Simulation summary

- AuCuAl2 (P3m1, trigonal): r²SCAN (remark: doubtful) density of states N(E) averaged over approximately E_F ± 0.2 eV 0.251 states/eV per atom
- δ-TiH2 (Fm-3m), at 1.5 GPa: r²SCAN density of states N(E) averaged over approximately E_F ± 0.2 eV 0.549 states/eV per atom, mean Fermi velocity ⟨v_F⟩ 1.981 10⁵ m/s
- TiRu3Al2 (P-3m1, trigonal): GGA-PBE density of states N(E) averaged over approximately E_F ± 0.2 eV 0.595 states/eV per atom
- Mo3NbN4 (P4/mmm, tetragonal), lattice fixed to that of Ti3NbN4: GGA-PBE density of states N(E) averaged over approximately E_F ± 0.2 eV 0.636 states/eV per atom
- TiVC (R3m, rhombohedral): r²SCAN+SOC density of states N(E) averaged over approximately E_F ± 0.2 eV 0.832 states/eV per atom, mean Fermi velocity ⟨v_F⟩ 2.842 10⁵ m/s
- W2PdB2 (Immm, orthorhombic), lattice fixed to that of W2CoB2: r²SCAN density of states N(E) averaged over approximately E_F ± 0.2 eV 0.287 states/eV per atom, intraband plasma frequency ω_p (isotropic average) 4.344 eV, (ρλ)_avg over directions 14.20 10⁻¹⁶ Ω m²
- B32 NaIn: r²SCAN density of states N(E) averaged over approximately E_F ± 0.2 eV 0.164 states/eV per atom, mean Fermi velocity ⟨v_F⟩ 7.047 10⁵ m/s, intraband plasma frequency ω_p (isotropic average) 2.928 eV, (ρλ)_avg over directions 45.59 10⁻¹⁶ Ω m²
- Y2C electride (R-3m): GGA-PBE density of states N(E) averaged over approximately E_F ± 0.2 eV 0.921 states/eV per atom, mean Fermi velocity ⟨v_F⟩ 2.186 10⁵ m/s
- CaCuO2 (P4/mmm), at 10 GPa: GGA-PBE density of states N(E) averaged over approximately E_F ± 0.2 eV 0.170 states/eV per atom, mean Fermi velocity ⟨v_F⟩ 6.784 10⁵ m/s
- HfZr3Al2C2 (P3m1, trigonal): r²SCAN density of states N(E) averaged over approximately E_F ± 0.2 eV 0.305 states/eV per atom, Hill-averaged shear modulus G_H 102.9 GPa, polycrystalline Young's modulus (Hill) 245.8 GPa, elastic stiffness constant C11 282.6 GPa, elastic stiffness constant C12 64.74 GPa, elastic stiffness constant C13 66.32 GPa
- CsCl-type SbIn (Pm-3m, cubic): GGA-PBEsol density of states N(E) averaged over approximately E_F ± 0.2 eV 0.584 states/eV per atom, mean Fermi velocity ⟨v_F⟩ 11.25 10⁵ m/s, intraband plasma frequency ω_p (isotropic average) 9.822 eV, (ρλ)_avg over directions 6.780 10⁻¹⁶ Ω m²
- AlB2-type YB2 (P6/mmm, hexagonal): GGA-PBE density of states N(E) averaged over approximately E_F ± 0.2 eV 0.322 states/eV per atom, mean Fermi velocity ⟨v_F⟩ 6.071 10⁵ m/s
- B19 MoPt, under biaxial strain of +2.25% in the (010) plane: DFT-LDA density of states N(E) averaged over approximately E_F ± 0.2 eV 0.693 states/eV per atom, mean Fermi velocity ⟨v_F⟩ 4.092 10⁵ m/s, E(ε) − E(0) 28.32 meV atom⁻¹, average in-plane stress (tensile positive) 14.14 GPa
- TiC2 (P6/mmm, hexagonal), lattice fixed to that of TiB2: DFT-LDA density of states N(E) averaged over approximately E_F ± 0.2 eV 0.411 states/eV per atom, mean Fermi velocity ⟨v_F⟩ 6.482 10⁵ m/s
- MoSb (P-6m2, hexagonal): GGA-PBEsol density of states N(E) averaged over approximately E_F ± 0.2 eV 0.478 states/eV per atom, mean Fermi velocity ⟨v_F⟩ 5.295 10⁵ m/s, intraband plasma frequency ω_p (isotropic average) 4.441 eV, ab-plane unscreened plasma frequency 4.291 eV, c-axis Drude plasma frequency 4.726 eV, (ρλ)_avg over directions 14.36 10⁻¹⁶ Ω m²
- fluorite-type PtAl2 (Fm-3m, cubic): r²SCAN density of states N(E) averaged over approximately E_F ± 0.2 eV 0.375 states/eV per atom, mean Fermi velocity ⟨v_F⟩ 10.36 10⁵ m/s, intraband plasma frequency ω_p (isotropic average) 8.152 eV, (ρλ)_avg over directions 8.218 10⁻¹⁶ Ω m²
- RuIrAgCu (P3m1, trigonal): GGA-PBEsol density of states N(E) averaged over approximately E_F ± 0.2 eV 0.758 states/eV per atom, mean Fermi velocity ⟨v_F⟩ 4.663 10⁵ m/s, Hill-averaged shear modulus G_H 88.93 GPa, polycrystalline Young's modulus (Hill) 235.0 GPa, elastic stiffness constant C11 419.0 GPa, elastic stiffness constant C12 162.9 GPa
- Mo (Im-3m), -1.6% biaxial strain in the (001) plane: GGA-PBEsol density of states N(E) averaged over approximately E_F ± 0.2 eV 0.624 states/eV per atom, mean Fermi velocity ⟨v_F⟩ 8.115 10⁵ m/s, intraband plasma frequency ω_p (isotropic average) 9.046 eV, ab-plane unscreened plasma frequency 9.049 eV, c-axis Drude plasma frequency 9.041 eV, (ρλ)_avg over directions 5.689 10⁻¹⁶ Ω m²; vs experimental value: Mo (Im-3m): product of resistivity and mean free path 6.2 10⁻¹⁶ Ω m² (film, 295 K, by Fuchs' model, Fuchs-Sondheimer fit of resistivity against thickness); unstrained Mo (Im-3m): plasma energy 7.46 eV (Drude fit by eye to infrared optical constants), plasma energy 5.78 eV (from infrared Drude fit, optical)
- NiCuAl (P3m1, trigonal): DFT-LDA density of states N(E) averaged over approximately E_F ± 0.2 eV 0.507 states/eV per atom, mean Fermi velocity ⟨v_F⟩ 5.066 10⁵ m/s, intraband plasma frequency ω_p (isotropic average) 6.055 eV, ab-plane unscreened plasma frequency 5.502 eV, c-axis Drude plasma frequency 7.030 eV, (ρλ)_avg over directions 8.548 10⁻¹⁶ Ω m²
- L12 Au3Cu: GGA-PBE density of states N(E) averaged over approximately E_F ± 0.2 eV 0.315 states/eV per atom, mean Fermi velocity ⟨v_F⟩ 8.270 10⁵ m/s
- Ti2NbCN2 (I4/mmm): vdW-DF-C09 density of states N(E) averaged over approximately E_F ± 0.2 eV 0.341 states/eV per atom
- D022 TaGa3: GGA-PBE density of states N(E) averaged over approximately E_F ± 0.2 eV 0.218 states/eV per atom
- In (I4/mmm): PW91 density of states N(E) averaged over approximately E_F ± 0.2 eV 0.468 states/eV per atom, mean Fermi velocity ⟨v_F⟩ 14.26 10⁵ m/s, intraband plasma frequency ω_p (isotropic average) 9.990 eV, ab-plane unscreened plasma frequency 10.07 eV, c-axis Drude plasma frequency 9.834 eV, (ρλ)_avg over directions 7.551 10⁻¹⁶ Ω m²; vs experimental value: plasma energy 10.9 eV (unrestricted Drude plus two-Lorentz fit)
- ScAuGe (P63mc, hexagonal): GGA-PBEsol (remark: doubtful) density of states N(E) averaged over approximately E_F ± 0.2 eV 0.186 states/eV per atom